{"compound": "Ag₃AsSSe₃", "space_group": "#8", "method": "PET-OMat-S (machine-learned potential)", "cell volume per atom [Å3/atom]": 25.8}
{"compound": "Cd₂AgPt₃", "space_group": "#123", "method": "r²SCAN", "cell volume per atom [Å3/atom]": 16.8}
{"compound": "Pt₄SnS₃Se₇", "space_group": "#156", "method": "rev-vdW-DF2", "cell volume per atom [Å3/atom]": 20.9}
{"compound": "V₂P", "space_group": "#140", "method": "GGA-PBEsol", "cell volume per atom [Å3/atom]": 12.2}
{"compound": "CrCaF₆", "space_group": "#148", "method": "LDA+U", "cell volume per atom [Å3/atom]": 12.8, "experiment": "volume = 14.54 Å³/atom (diffraction)"}
{"compound": "Hg3Be5S7Se", "space_group": "P3m1", "system": "+2.4% biaxial strain in the (10-10) plane", "method": "HSE", "cell volume per atom [Å3/atom]": 19.1}
{"compound": "C₁₀H₅ClF₂P₂OS", "space_group": "#2", "method": "r2SCAN+D3(BJ)", "cell volume per atom [Å3/atom]": 13.1}
{"compound": "In₃AgAu₂Y₂Ca", "space_group": "#46", "method": "GGA-PBEsol", "cell volume per atom [Å3/atom]": 22.4}
{"compound": "InLa₂O₂", "space_group": "#139", "system": "-1.6% (001) biaxial strain", "method": "r²SCAN", "cell volume per atom [Å3/atom]": 24.1}
{"compound": "pyrochlore-type In₂Si₂O₇", "system": "at 10 GPa", "method": "GGA-PBEsol", "cell volume per atom [Å3/atom]": 9.3, "experiment": "In2Si2O7 (C2/m) at ambient pressure: volume = 11.89 Å³/atom (300 K, diffraction)"}
{"compound": "Rb4Al5In", "space_group": "Imm2", "method": "MACE-MPA-0 (machine-learned potential)", "cell volume per atom [Å3/atom]": 33.3}
{"compound": "Cu2CdSiSe2Te2", "space_group": "C2", "system": "-2% uniaxial strain along [001]", "method": "r²SCAN", "cell volume per atom [Å3/atom]": 25.0}